{"compound": "Sc2Ir3Ge", "space_group": "P63/mmc", "method": "DFT (r2SCAN)", "atomic volume [Å3/atom]": 16.3}
{"compound": "MnRhAs", "space_group": "P-62m", "method": "DFT (r2SCAN)", "atomic volume [Å3/atom]": 15.0, "expt.": "volume 15.02 Å³/atom (diffraction)"}
{"compound": "TiO2", "space_group": "I-42d", "method": "r2SCAN+rVV10", "atomic volume [Å3/atom]": 23.2, "expt.": "TiO2 (P42/mnm): volume 10.39 Å³/atom (diffraction)"}
{"compound": "CsCl-type HfOs", "method": "DFT (r2SCAN)", "atomic volume [Å3/atom]": 17.0, "expt.": "volume 16.99 Å³/atom (diffraction)"}
{"compound": "Ba2PtAg", "space_group": "Pmmn", "method": "DFT (r2SCAN)", "atomic volume [Å3/atom]": 32.7}
{"compound": "Sr3Ca3IrPt2", "space_group": "P-62m", "method": "BEEF-vdW", "atomic volume [Å3/atom]": 28.7}
{"compound": "LuGe2", "space_group": "Cmcm", "method": "DFT (r2SCAN)", "atomic volume [Å3/atom]": 20.0}
{"compound": "LiSnP3O9", "space_group": "P-1", "method": "DFT (r2SCAN)", "atomic volume [Å3/atom]": 12.7}
{"compound": "Pt5AuSn2", "space_group": "I4mm", "method": "DFT (r2SCAN)", "atomic volume [Å3/atom]": 16.6}
{"compound": "TbRhSi3", "space_group": "I4mm", "method": "DFT (r2SCAN)", "atomic volume [Å3/atom]": 16.9}
{"compound": "Y6Ag4Hg3O14", "space_group": "P63/m", "method": "DFT (r2SCAN)", "atomic volume [Å3/atom]": 17.4}
{"compound": "CsAu4Sn5", "space_group": "P-6m2", "method": "DFT-PBE", "atomic volume [Å3/atom]": 28.4}
{"compound": "ZnRh2Se4", "space_group": "Fd-3m", "method": "DFT (r2SCAN)", "atomic volume [Å3/atom]": 20.4}
{"compound": "LaIr3B2", "space_group": "P6/mmm", "method": "r2SCAN+rVV10", "atomic volume [Å3/atom]": 13.8, "expt.": "volume 13.82 Å³/atom (diffraction)"}
{"compound": "LaCuAs2", "space_group": "P4/nmm", "method": "DFT-PBEsol", "atomic volume [Å3/atom]": 20.1}
{"compound": "La2ThTe3", "space_group": "Immm", "method": "r2SCAN+rVV10", "atomic volume [Å3/atom]": 32.7}
{"compound": "TiNb3S6", "space_group": "P6322", "method": "DFT (LDA)", "atomic volume [Å3/atom]": 17.0}
{"compound": "Cu2GeS3", "space_group": "Imm2", "method": "DFT (r2SCAN)", "atomic volume [Å3/atom]": 18.4}
{"compound": "HfP2", "space_group": "Pnma", "method": "DFT (r2SCAN)", "atomic volume [Å3/atom]": 16.4}
{"compound": "In2AlTeI3", "space_group": "P21", "method": "r2SCAN+rVV10", "atomic volume [Å3/atom]": 38.5}
{"compound": "Zr2CBr2 MXene", "method": "rev-vdW-DF2", "atomic volume [Å3/atom]": 20.0}
{"compound": "ZrO(SO4)", "space_group": "C2/c", "method": "DFT (r2SCAN)", "atomic volume [Å3/atom]": 13.8}
{"compound": "alpha-Th", "method": "DFT-PBE", "atomic volume [Å3/atom]": 32.1, "expt.": "volume 32.86 Å³/atom (diffraction)"}
{"compound": "Ag6Cr2O9", "space_group": "Fm-3m", "method": "r2SCAN+U", "atomic volume [Å3/atom]": 14.2}